## Zr5CoSb3 in P6_3/mcm, No. 193
DFT-PBE results
lattice constant a: 8.637 Å
lattice constant c: 5.796 Å

## In2AsP in P-4m2
DFT-PBEsol results
volume: 26.7 Å³ per atom

## In2AlNSb2 in C2/m, No. 12
DFT-PBE results
density: 5.643 g/cm³
mean distance to the nearest neighbour: 2.349 Å
lattice constant a: 6.227 Å
lattice constant b: 6.053 Å
lattice constant c: 16.21 Å
β of the conventional cell: 97.85 °

## Fe2IrPd in P4/mmm, No. 123, -1.6% biaxial strain in the (001) plane
DFT-r2SCAN results
remark: doubtful: the average over energy may be far from the value at the Fermi level itself, and can even change the other way
density of states within about 0.4 eV of the Fermi level: 0.543 states/eV per atom

## cubic strontium tin oxide, at 10 GPa
MACE-MPA-0 (machine-learned potential) results
volume: 13.1 Å³ per atom
measured: SrSnO3 (Pnma) at ambient pressure: volume 13.13 Å³/atom (diffraction)

## portlandite (CaH2O2), +1.5% biaxial strain in the (0001) plane, other dimensions held
PBE0 results
calculated band gap: 6.60 eV

## InGa5N6 in Cm, -1% biaxial strain in the (001) plane
DFT (LDA) results
volume: 11.7 Å³ per atom

## dipraseodymium trioxide in P-3m1, No. 164, +1% uniaxial strain along [0001]
WC results
net magnetic moment: 0.80 μB per atom

## Pb2HfZrO6 in R3m, No. 160, +1% uniaxial strain along [11-20]
DFT-PBE results
mean electron effective mass: 0.34 electron masses

## MoVTe4 in P-6m2, No. 187, -1.5% biaxial strain in the (0001) plane
DFT-r2SCAN results
net magnetic moment: 0.17 μB per atom

## ordered Si0.5Ge0.5 in P-6m2, No. 187, -1.5% biaxial strain in the (10-10) plane
GFN1-xTB (tight binding) results
lowest optical phonon at the zone centre (negative if imaginary): 58.05 cm⁻¹

## Na2SnHfO4 in Cm, No. 8
vdW-DF-cx results
formation energy: -2.07 eV per atom